Computed values

* triclinic Li₃Cu(SO₄)₂·2H₂O (space group P1): r2SCAN meta-GGA volume 10.5 Å³ per atom
* cubic Mg₁₅ZnS₁₆ (space group Im3̄m): r2SCAN meta-GGA volume 17.5 Å³ per atom
* Ga4Al12GeAs15 (space group R3m): r2SCAN meta-GGA volume 22.9 Å³ per atom
* hexagonal MgFe (space group P6/mmm): DFT (PBEsol) volume 16.1 Å³ per atom
* Ce3Ge2Si (space group Cmcm): r2SCAN meta-GGA volume 25.3 Å³ per atom
* triclinic K₁₂BaY₁₃BiS₂₅ (space group P1): r2SCAN meta-GGA volume 26.3 Å³ per atom
* orthorhombic CuVS₃ (space group Pnma): r2SCAN meta-GGA volume 18.0 Å³ per atom
* hexagonal V₂CN (space group P6₃/mmc): r2SCAN meta-GGA volume 8.8 Å³ per atom
* Ni2GaSi (space group P21/m): DFT (PBEsol) volume 12.3 Å³ per atom
* Hg2CdZnS4 (space group Pmm2): r2SCAN meta-GGA volume 24.1 Å³ per atom
* orthorhombic WPtSi₄ (space group Cmce): r2SCAN meta-GGA volume 14.9 Å³ per atom
* orthorhombic platinum diarsenide (PtAs₂) (space group Pbca): r²SCAN+rVV10 volume 18.2 Å³ per atom [experiment: PtAs2 (Pa-3): volume = 17.70 Å³/atom (diffraction)]